Calculated properties

r2SCAN+D3(BJ) predicts that AsS2 (P21) has a bulk modulus of 17 GPa. evGW0@r2SCAN predicts that wolframite-type NiMoO₄ has a computed band gap of 3.19 eV. Experimentally, it has a band gap of 1.7 eV (polycrystal, 295 K, optical reflectance edge). SG4 gives Nb₂WReS₈ (Amm2, no. 38) (remark: doubtful: it includes the strain energy of another functional's geometry) a formation energy of -0.92 eV per atom. PET-OMAD-S (machine-learned potential) predicts that SrPdIn₃Ga (Cm, no. 8) (-1% strain applied along the [010] axis) has an energy relative to the unstrained cell of 0.354 meV/atom and a uniaxial stress, positive in tension of -0.488 GPa. HSE gives ordered Cs₀.₅K₀.₅NaTe (P2₁/m, no. 11) (remark: doubtful: it includes the strain energy of another functional's geometry) an energy relative to the P4mm order of -3.309 meV/atom. r2SCAN-L gives pyrochlore Lu₂V₂O₇ (non-spin-polarized) a density of states within about 0.4 eV of the Fermi level of 0.903 states/eV per atom and an energy relative to the ferromagnetic start of 362.7 meV per V atom. HSE gives delafossite PdCoO₂ (R-3m, no. 166) (+1% strain applied along the [0001] axis) a computed band gap of 0.00 eV. In the lab, unstrained PdCoO2 (R-3m) shows a band gap of 0 eV (a metal, no gap). EAM (force field) predicts that Co₄NiPt₄Cu (Cm, no. 8) has a volume of 12.4 Å³ per atom. GGA-PBEsol predicts that D019 Ti₃In (P6₃/mmc, no. 194) has a volume of 17.4 Å³ per atom. GGA-PBEsol predicts that K2NiF4-type Sr₂CrO₄ (uud spin arrangement) has a density of states within about 0.4 eV of the Fermi level of 0.432 states/eV per atom, a spin polarisation near the Fermi level of 22.49 %, a largest spin moment on one atom of 1.574 μB and an energy relative to the parallel start of 29.09 meV per Cr atom. PET-MAD-S 1.6 (machine-learned potential) gives SnZn₅S₂Se₄ (C2/m, no. 12) a lowest optical phonon at the zone centre (negative if imaginary) of -63.64 cm⁻¹. GGA-PBEsol predicts that Sr₃C (Cmme, no. 67) has a volume of 34.5 Å³ per atom. GGA-PBEsol predicts that ordered CuAlSeTe₀.₅S₀.₅ (P1, no. 1) has a mean electron effective mass of 0.15 electron masses. PET-OMAD-S (machine-learned potential) predicts that SrLaCu2Ga12 (I4/mmm) has a formation energy of -0.33 eV per atom. MS-PBEl gives Au₆CdAs (Pmm2, no. 25) a formation energy of -0.02 eV per atom. AM05 predicts that ordered RbTa₀.₅Nb₀.₅O₃ (Imm2, no. 44) (remark: doubtful) has a hole mass (harmonic mean over directions) of 1.645 m_e.